Simulation summary

Compound	Space group	Case	Functional	Remark	Result	experiment
LaAuCuGa	R3m	-	r²SCAN+rVV10	-	density of states within about 0.2 eV of the Fermi energy 0.655 states/eV per atom; average Fermi velocity 4.133 10⁵ m/s	-
ScAlN2	Pmc21	-	HSE06+BSE	-	refractive index n at 589 nm with electron-hole interaction 2.500	-
Ga2AlN3	P3m1	at 10 GPa	HSE06 hybrid DFT	-	computed minimum direct band gap 3.983 eV	Ga2AlN3 (alloy, P63mc): band gap = 4.09 eV (film, photoluminescence peak)
Mg4Hg2Se4TeS	Cm	-	HSE12	-	me* 0.16 m_e	-
Cd2SnPbPSb3	P1	-	HSE06 hybrid DFT	-	mean atomic volume 33.0 Å³ per atom	-
Mg3N2	R-3c	+1% uniaxial strain along [0001]	DFT (PBEsol)	-	energy relative to the unstrained structure 0.619 meV/atom; uniaxial stress (tension positive) 1.732 GPa	-
Ti3RuAl2	P4/mmm	-	mBEEF	-	mean atomic volume 15.2 Å³ per atom	-
TaTi3Sb2P2	P3m1	-	HSE06 hybrid DFT	-	mean atomic volume 17.8 Å³ per atom	-
Ti3S2O4	C2/m	-	DFT-LDA	doubtful: it includes the strain energy of another functional's geometry	E_f -2.62 eV/atom	-
MgCdHg2Se4	I-42m	+1.6% uniaxial strain along [100]	r2SCAN meta-GGA	-	energy relative to the unstrained structure 0.556 meV/atom; uniaxial stress (tension positive) 0.400 GPa	-
SrSeF6	C2/m	-	HSE06 hybrid DFT	-	mean atomic volume 20.3 Å³ per atom	-
TiMg2	P6/mmm	-	HSE06 hybrid DFT	-	computed Eg 0.00 eV	-
GeTe	R-3m	-	rVV10	-	mean atomic volume 30.1 Å³ per atom	GeTe (Fm-3m): volume = 27.16 Å³/atom (diffraction)
Ca2MgSbAs	Cmc21	-	r2SCAN meta-GGA	-	volumetric mass density 3.671 g cm⁻³; nearest-neighbor distance averaged over all atoms 2.880 Å; lattice parameter a 4.493 Å; cell parameter along the b axis 17.21 Å; cell length c 7.044 Å; avg. NN distance at the Sb site (6 neighbors) 3.073 Å	-
Zr2InSn	P4/mmm	-	DFT (PBEsol)	-	C13 81.80 GPa; C33 156.5 GPa; C44 66.45 GPa; unscreened plasma energy averaged over polarisation directions 4.916 eV; ωp (basal plane) 5.402 eV; bulk resistivity × MFP, directional mean 12.66 10⁻¹⁶ Ω m²	-
In3GaAlSb5	R3m	-	r2SCAN meta-GGA	-	mean atomic volume 32.7 Å³ per atom	-
YRu2GeSi	I4mm	-	HSE12+SOC	-	lowest q = 0 optical phonon frequency ν_opt (minus sign if imaginary) 131.2 cm-1	-
MgCdHgS3	Imm2	-	r²SCAN0	-	computed Eg 2.92 eV	-
TiPt	P21/m	-	optB86b-vdW	-	density of states within about 0.2 eV of the Fermi energy 0.883 states/eV per atom; average Fermi velocity 3.499 10⁵ m/s	-
Heusler YCu2In	Fm-3m	-	MS-PBEl	-	density of states within about 0.2 eV of the Fermi energy 0.344 states/eV per atom; average Fermi velocity 6.846 10⁵ m/s	-
WRh3	Pm-3m	-	SCAN	-	computed Eg 0.00 eV	-
NiCu3In2	P-3m1	-	HSE06 hybrid DFT	-	bulk modulus K 114 GPa	-
CsKAuP	P21/m	-	AK13	-	me* 0.47 m_e	-
MgTa2Sn	P4/mmm	-	PET-MAD-S 1.6 (machine-learned potential)	-	mean atomic volume 18.8 Å³ per atom	-